DFT results

With HSE06 hybrid DFT, we obtain for a freestanding sheet of SnSiS2Se2 (on the lattice of SnGeS2Se2) (remark: doubtful) an ionization energy of 6.77 eV.
With DFT-LDA, we obtain for AlTaO4 (space group Cmc21) (+3% uniaxial strain along [001], other dimensions held) (remark: doubtful) a mean electron mass of 2.13 m_e.
With SCAN, we obtain for tetragonal CrO (space group P42/mmc, no. 131) a net moment of 0.00 μB/atom.
With DFT-LDA, we obtain for monoclinic MnCrB8 (space group C2/m, no. 12) (remark: doubtful: it includes the strain energy of another functional's geometry) an energy of formation of -0.33 eV/atom.
Calculations on orthorhombic CuLiI2 (space group Pmn21, no. 31) with GGA-PBEsol yield a static permittivity of 6.0.
With TPSS, we obtain for trigonal YLaO3 (space group P3m1, no. 156) (+2.4% biaxial strain in the (0001) plane) a mean electron mass of 0.99 m_e.
Calculations on Ruddlesden-Popper PbBa2O4 (space group I4/mmm, no. 139) (at 15 GPa) with PET-OMat-S (machine-learned potential) yield a volume of 16.2 Å³/atom. As measured, PbBa2O4 (I4/mmm) at ambient pressure has a volume of 17.44 Å³/atom (diffraction).
With GGA-PBE, we obtain for Pb2SSe (space group R-3m) (+3% biaxial strain in the (11-20) plane, other dimensions held) (remark: without LO-TO splitting) a top optical phonon of 170 cm-1.
Calculations on monoclinic Nb5Ta5Ge6 (space group Cm, no. 8) with GGA-PBEsol yield a volume of 16.4 Å³/atom.
Calculations on trigonal Pb5C3Ge2 (space group P3m1, no. 156) with r2SCAN meta-GGA yield a volume of 23.8 Å³/atom.
With r2SCAN meta-GGA, we obtain for tetragonal Nb2SrBaO6 (space group P4/mmm, no. 123) (at 10 GPa) a lattice constant a of 4.005 Å, a lattice constant c of 8.004 Å, a density of 6.556 g/cm³, a mean distance to the nearest neighbour of 2.158 Å, a shortest distance from Nb to its first shell of neighbours of 1.975 Å and a longest distance from Nb to its first shell of neighbours of 2.027 Å.
Calculations on orthorhombic NiPdCoMn (space group Pmm2, no. 25) (-1% biaxial strain in the (010) plane) with DFT-LDA yield a density of states within about 0.2 eV of the Fermi level of 1.246 states/eV per atom, a mean Fermi velocity of 2.022 10⁵ m/s, a spin polarisation near the Fermi level of -9.38 % and a largest spin moment on one atom of 2.901 μB.
With GGA-PBE, we obtain for SnGeSiN4 (space group Pm) (-1% biaxial strain in the (100) plane) a volume of 12.9 Å³/atom.
Calculations on Ru2PtAg (space group P3m1) with GGA-PBEsol yield a volume of 14.5 Å³/atom.
Calculations on rhombohedral Ge3Si3N8 (space group R-3m, no. 166) (+1% biaxial strain in the (0001) plane) with GGA-PBE yield a hole mass (harmonic mean over directions) of 0.846 m_e, an energy relative to the unstrained cell of 3.318 meV/atom and a mean in-plane stress, positive in tension of 6.285 GPa.
Calculations on monoclinic SnSi3CGe3 (space group Cm, no. 8) (-1.5% biaxial strain in the (001) plane) with MACE-MPA-0 (machine-learned potential) yield an energy relative to the unstrained cell of 2.261 meV/atom and a mean in-plane stress, positive in tension of -1.263 GPa.
With GGA-PBEsol, we obtain for orthorhombic TaSb2BiO10 (space group Amm2, no. 38) a volume of 17.2 Å³/atom.
With GGA-PBE, we obtain for TiV3O6 (space group R3) (+1% biaxial strain in the (0001) plane) a density of states at the Fermi level of 0.629 states/eV per atom, a spin polarisation near the Fermi level of 29.44 % and a largest spin moment on one atom of 1.603 μB.
With HSE06 hybrid DFT, we obtain for tetragonal NbTaS8 (space group P422, no. 89) a calculated band gap of 0.00 eV.
Calculations on cubic Ni3S4 (space group Fd-3m, no. 227) with rev-vdW-DF2 yield a density of states within about 0.4 eV of the Fermi level of 0.631 states/eV per atom.
Calculations on monoclinic Pd2PtTiSi4 (space group Pm, no. 6) (+4.5% shear strain between [010] and [001]) with PET-OMAD-S (machine-learned potential) yield an energy relative to the unstrained cell of 7.017 meV/atom and a shear stress of 3.405 GPa.
With r2SCAN meta-GGA, we obtain for rhombohedral RuTiO3 (space group R3c, no. 161) (at 2.5 GPa) a lattice constant a of 4.855 Å, a lattice constant c of 14.94 Å, a density of 6.434 g/cm³, a mean distance to the nearest neighbour of 1.958 Å, a shortest distance from Ti to its first shell of neighbours of 1.936 Å and a longest distance from Ti to its first shell of neighbours of 2.101 Å.
Calculations on γ-Si3N4 with LAK yield an energy relative to the P63/m structure of 240.1 meV/atom.
With GGA-PBEsol, we obtain for trigonal MoSnPbO6 (space group P312, no. 149) a hole mass (harmonic mean over directions) of 0.624 m_e.
Calculations on tetragonal SnPb3Te4 (space group P4/mmm, no. 123) with DFT-LDA yield a volume of 31.7 Å³/atom.
Calculations on hexagonal ReMo2TiSe8 (space group P-6m2, no. 187) with rev-vdW-DF2 (remark: doubtful) yield a density of states within about 0.4 eV of the Fermi level of 0.341 states/eV per atom.
With PBE+U, we obtain for monoclinic MnZnSrF7 (space group C2, no. 5) a volume of 13.3 Å³/atom.
Calculations on cubic PdCa (space group Pm-3m, no. 221) (on the lattice of CaHg) with GGA-PBEsol yield a mean distance to the nearest neighbour of 3.223 Å and a mean distance from the Pd site to its 8 nearest neighbours of 3.223 Å.
With GGA-PBEsol, we obtain for cubic MnLiK2F6 (space group Fm-3m, no. 225) a density of 3.336 g/cm³, a mean distance to the nearest neighbour of 2.121 Å, a lattice constant a of 7.968 Å and a mean distance from the Li site to its 6 nearest neighbours of 2.053 Å.
Calculations on rhombohedral Hf2SrBaO6 (space group R3m, no. 160) with MACE-MPA-0 (machine-learned potential) (remark: doubtful; without LO-TO splitting) yield a top optical phonon of 794 cm-1.
With r2SCAN meta-GGA, we obtain for a freestanding sheet of ReWNbS6 (+2.4% biaxial strain in its plane) an ionization energy of 5.75 eV.
With HSE06 hybrid DFT, we obtain for trigonal ZrSiC2 (space group P3m1, no. 156) (P3m1 order with 25% unlike pairs) (remark: doubtful: it includes the strain energy of another functional's geometry) an energy relative to the P63mc order of -40.22 meV/atom.